Simulation summary

SiC (R3m, #160)
functional: rev-vdW-DF2
lattice constant a: 3.095 Å
lattice constant c: 21.76 Å
density: 2.212 g/cm³
mean distance to the nearest neighbour: 1.787 Å
shortest distance from Si to another atom: 1.787 Å
experiment: SiC (hexagonal, P63mc): density = 3.2 g/cm³ (300 K)

HfGe<sub>4</sub>SiN<sub>8</sub> (R3m, #160), -0.8% biaxial strain in the (10-10) plane
functional: HSE06@PBE
computed band gap: 3.24 eV

HfSSe (R3m, #160), +2.4% uniaxial strain along [1-100]
functional: r2SCAN+D3(BJ)
mean transverse strain: -0.551 %

Mo3IrO8 (R-3), -2.4% biaxial strain in the (0001) plane
functional: PBE
computed band gap: 0.00 eV

GaSe, 2D sheet, on the lattice of GaS
functional: HSE06@PBE
electron affinity: 3.31 eV

PtPdSi<sub>2</sub> (P2<sub>1</sub>/m, #11)
functional: PBE
volume: 15.2 Å³/atom

CdSeMoO<sub>6</sub>, 2D sheet, -3% biaxial strain in its plane
functional: PBEsol
ionization energy: 8.53 eV

Bi4Te3Se3, sheet, +0.75% biaxial strain in its plane
functional: PBE
mean distance to the nearest neighbour: 2.985 Å
height between the outermost atoms: 7.384 Å
shortest distance from Se to its first shell of neighbours: 2.879 Å
longest distance from Se to its first shell of neighbours: 3.163 Å

CuZr (Cm, #8), +1% biaxial strain in the (100) plane
functional: PBE
longest distance from Zr to its first shell of neighbours: 3.418 Å

Ba<sub>2</sub>TiSnO<sub>6</sub> (Pmm2, #25), -2.4% biaxial strain in the (100) plane
functional: PBE
lattice constant a: 4.179 Å
lattice constant b: 7.969 Å
lattice constant c: 4.094 Å
density: 6.542 g/cm³
mean distance to the nearest neighbour: 2.140 Å
shortest distance from Ba to its first shell of neighbours: 2.799 Å

Ti<sub>2</sub>Ga (P6<sub>3</sub>/mmc, #194)
functional: PBE
lowest optical phonon at the zone centre (negative if imaginary): 101.7 cm⁻¹

Sn2SiGeO8 (Immm), -0.75% biaxial strain in the (001) plane
functional: PBEsol
longest distance from O to its first shell of neighbours: 2.084 Å
strain normal to the (001) plane: 0.190 %

LaPb3 (Pm-3m)
functional: PBEsol
Poisson's ratio (Hill average): 0.310
longitudinal speed of sound in a polycrystal: 2.833 km/s
transverse speed of sound in a polycrystal: 1.486 km/s
elastic Debye temperature: 161.0 K

InGa<sub>2</sub>Al<sub>3</sub>N<sub>6</sub> (Cm, #8), +2.4% biaxial strain in the (010) plane, other dimensions held
functional: PET-OMat-S (machine-learned potential)
energy relative to the unstrained cell: 16.45 meV/atom
mean in-plane stress, positive in tension: 8.898 GPa

InAlAsP (P3m1, #156)
functional: HSE06
computed band gap: 1.42 eV

alpha-Zr (P6<sub>3</sub>/mmc, #194)
functional: PBE
resistivity times mean free path, ρλ (in the basal plane): 15.08 10⁻¹⁶ Ω m²
resistivity times mean free path, ρλ (along c): 9.569 10⁻¹⁶ Ω m²

Mn<sub>2</sub>Co<sub>3</sub>Ni<sub>3</sub> (P-4m2, #115)
functional: PBE
remark: doubtful
spin polarisation near the Fermi level: 12.92 %

2H-AgGaO<sub>2</sub> (P6<sub>3</sub>/mmc, #194)
functional: SCAN
remark: doubtful: it includes the strain energy of another functional's geometry
energy relative to the I-42d structure: -113.8 meV/atom

Tl<sub>9</sub>Sb<sub>2</sub>AsS<sub>9</sub> (P3m1, #156), +1% biaxial strain in the (11-20) plane
functional: HSE06@PBE
computed smallest direct gap: 2.136 eV

TiWTaC<sub>3</sub> (P3m1, #156)
functional: r²SCAN
density of states within about 0.2 eV of the Fermi level: 0.327 states/eV per atom

CoNbO4 (Cmmm), at 15 GPa
functional: MS2
density of states within about 0.2 eV of the Fermi level: 0.101 states/eV per atom

La<sub>3</sub>Ir<sub>2</sub> (R-3, #148)
functional: SCAN
computed band gap: 0.00 eV

Sc2Hf2Al3 (P6/mmm)
functional: PET-MAD-S 1.6 (machine-learned potential)
formation energy: -0.37 eV/atom

AgAu<sub>2</sub>Sn (F-43m, #216)
functional: PBEsol
formation energy: -0.04 eV/atom

Sn<sub>5</sub>Ge<sub>3</sub> (P-43m, #215)
functional: PET-OMat-S (machine-learned potential)
volume: 31.7 Å³/atom

SiO<sub>2</sub> (Pna2<sub>1</sub>, #33), +3.6% uniaxial strain along [010], other dimensions held
functional: PET-OMat-S (machine-learned potential)
energy relative to the unstrained cell: 3.571 meV/atom
uniaxial stress, positive in tension: 2.008 GPa

SnGeSiS6 (Cc), -2% biaxial strain in the (001) plane
functional: PBE
remark: doubtful
hole mass (harmonic mean over directions): 1.179 m_e

cubic KCdF3 (Pm-3m)
functional: PBEsol+U
volume: 16.9 Å³/atom
experiment: KCdF3 (Pnma): volume = 16.13 Å³/atom (diffraction)

FeCoB2 (Amm2)
functional: PBEsol
volume: 7.7 Å³/atom

SbNiO3 (R3)
functional: MACE-MPA-0 (machine-learned potential)
volume: 12.2 Å³/atom

LuYAl2O6 (Imm2)
functional: r²SCAN
density: 6.859 g/cm³
mean distance to the nearest neighbour: 1.949 Å
lattice constant a: 5.187 Å
lattice constant b: 7.412 Å
lattice constant c: 5.212 Å
mean distance from the Lu site to its 12 nearest neighbours: 2.623 Å

In2B3P5 (Fmm2), at 0.5 GPa
functional: rev-vdW-DF2
lattice constant a: 6.661 Å
lattice constant b: 17.95 Å
lattice constant c: 6.273 Å
density: 3.692 g/cm³
mean distance to the nearest neighbour: 1.982 Å
mean distance from the P site to its first shell of neighbours: 1.900 Å